{"formula": "Cd3SeTe2", "sg": "P3m1", "case": "neutral Cd-on-Se antisite, 24-atom cell", "xc": "revPBE", "calculated widest gap in the density of states around EF [eV]": 0.499, "calculated energy separation between the highest filled and lowest empty states [eV]": 0.100}
{"formula": "cuprous sulfate", "sg": "Fddd", "xc": "HSEsol", "calculated widest gap in the density of states around EF [eV]": 2.977, "calculated energy separation between the highest filled and lowest empty states [eV]": 2.977}
{"formula": "InAlO3", "sg": "R3c", "case": "point defect Al_{In}×, 40 atoms per supercell", "xc": "HSE06", "calculated widest gap in the density of states around EF [eV]": 4.264, "calculated energy separation between the highest filled and lowest empty states [eV]": 4.264}
{"formula": "Pb4Se3Te", "sg": "R-3m", "xc": "PBE", "calculated widest gap in the density of states around EF [eV]": 0.535, "calculated energy separation between the highest filled and lowest empty states [eV]": 0.535}
{"formula": "W3MoSe5Te3", "sg": "P3m1", "case": "neutral Te vacancy (site 1 of 3), 36-atom cell", "xc": "HSE06@PBE", "calculated widest gap in the density of states around EF [eV]": 0.889, "calculated energy separation between the highest filled and lowest empty states [eV]": 0.889}
{"formula": "La2SrS2Se2", "sg": "Cc", "case": "point defect P_{S} (site 1 of 2), 12.5% P-doped", "xc": "PBEsol", "remark": "doubtful", "calculated widest gap in the density of states around EF [eV]": 0.960}
{"formula": "InAlPAs", "sg": "P3m1", "case": "neutral Al-on-In antisite (site 3 of 3), 36-atom cell", "xc": "HSE06@PBE", "calculated widest gap in the density of states around EF [eV]": 1.683, "calculated energy separation between the highest filled and lowest empty states [eV]": 1.683}
{"formula": "SnSiO4", "sg": "Cmmm", "case": "point defect In_{Si}, 1 in every 4 substituted", "xc": "PBEsol", "calculated widest gap in the density of states around EF [eV]": 1.687, "calculated energy separation between the highest filled and lowest empty states [eV]": 0.000}
{"formula": "cubic perovskite CsCdBr3", "sg": "Pm-3m", "measured": "CsCdBr3 (P63/mmc): optical gap = 4.1 eV (experimental value quoted from earlier work)", "xc": "WC", "calculated widest gap in the density of states around EF [eV]": 0.629, "calculated energy separation between the highest filled and lowest empty states [eV]": 0.629}
{"formula": "AlBi2ScO6", "sg": "R3", "case": "point defect Cd_{Bi} (site 1 of 2), 25% Cd-doped", "xc": "HSE06", "calculated widest gap in the density of states around EF [eV]": 2.841, "calculated energy separation between the highest filled and lowest empty states [eV]": 0.970, "total spin magnetic moment of the cell [Bohr magnetons]": 1, "maximum local spin moment [Bohr magnetons]": 0.204}
{"formula": "CdMg3F8", "sg": "C2/m", "case": "O substituting for F (site 3 of 3), 6.25% O", "xc": "RPBE+D3", "calculated widest gap in the density of states around EF [eV]": 3.509, "calculated energy separation between the highest filled and lowest empty states [eV]": 1.142}
{"formula": "Sn2Ge3SiN8", "sg": "Cm", "xc": "PBEsol+D3(BJ)", "calculated widest gap in the density of states around EF [eV]": 1.113, "calculated energy separation between the highest filled and lowest empty states [eV]": 1.113}
{"formula": "silicon(IV) selenide", "sg": "P21/c", "case": "point defect Cl_{Se} (site 1 of 4), 6.25% Cl-doped", "measured": "undoped SiSe2 (phase not stated): band gap = 2.4 eV", "xc": "HSE06@PBE", "calculated widest gap in the density of states around EF [eV]": 1.489, "calculated energy separation between the highest filled and lowest empty states [eV]": 1.489, "total spin magnetic moment of the cell [Bohr magnetons]": 1, "maximum local spin moment [Bohr magnetons]": 0.230}
{"formula": "Sn2CdMgO6", "sg": "R3", "case": "point defect Mg_{Cd}×, 40 atoms per supercell", "xc": "PBE", "calculated widest gap in the density of states around EF [eV]": 1.701, "calculated energy separation between the highest filled and lowest empty states [eV]": 1.701}
{"formula": "GaIn3O6", "sg": "R3", "case": "point defect V_{In}× (site 1 of 3), 40 atoms per supercell", "xc": "PBEsol", "calculated widest gap in the density of states around EF [eV]": 1.283, "calculated energy separation between the highest filled and lowest empty states [eV]": 0.000}
{"formula": "Zn2CdTe3", "sg": "P3m1", "case": "point defect Cd_{Te}× (next to 1 Cd and 3 Zn), 24 atoms per supercell", "xc": "PBE", "calculated widest gap in the density of states around EF [eV]": 0.389, "calculated energy separation between the highest filled and lowest empty states [eV]": 0.063}
{"formula": "2H-molybdenum(IV) sulfide", "sg": "P63/mmc", "case": "point defect Sc_{Mo}, 1 in every 8 substituted", "xc": "PBEsol", "calculated widest gap in the density of states around EF [eV]": 0.285, "calculated energy separation between the highest filled and lowest empty states [eV]": 0.000}
{"formula": "Sn2S3Se", "case": "2D sheet", "xc": "PBE", "calculated widest gap in the density of states around EF [eV]": 0.990, "calculated energy separation between the highest filled and lowest empty states [eV]": 0.990}
{"formula": "15R-carborundum", "sg": "R3m", "case": "point defect B_{C} (site 1 of 5), 1 in every 20 substituted", "measured": "undoped SiC (15R, R3m): band gap = 3.0 eV (indirect)", "xc": "PBE+D4", "calculated widest gap in the density of states around EF [eV]": 1.477, "calculated energy separation between the highest filled and lowest empty states [eV]": 0.000}
{"formula": "B23SiAs4", "sg": "Cm", "xc": "PBE+D3(BJ)", "calculated widest gap in the density of states around EF [eV]": 2.113, "calculated energy separation between the highest filled and lowest empty states [eV]": 0.000}
{"formula": "GeSiO4", "sg": "Cmmm", "case": "point defect Si_{Ge}×, 24 atoms per supercell", "xc": "PBE", "calculated widest gap in the density of states around EF [eV]": 2.771, "calculated energy separation between the highest filled and lowest empty states [eV]": 2.771}
{"formula": "InGaAl2O6", "sg": "R3", "case": "neutral Ga-on-In antisite, 40-atom cell", "xc": "GLLB-SC", "calculated widest gap in the density of states around EF [eV]": 5.689, "calculated energy separation between the highest filled and lowest empty states [eV]": 5.689}
{"formula": "ZnCdO2", "sg": "P3m1", "xc": "HSE03", "calculated widest gap in the density of states around EF [eV]": 0.915, "calculated energy separation between the highest filled and lowest empty states [eV]": 0.915}
{"formula": "PtSn2S3Se3", "sg": "Cm", "case": "point defect V_{Pt}×, 36 atoms per supercell", "xc": "PBEsol", "calculated widest gap in the density of states around EF [eV]": 0.664, "calculated energy separation between the highest filled and lowest empty states [eV]": 0.000}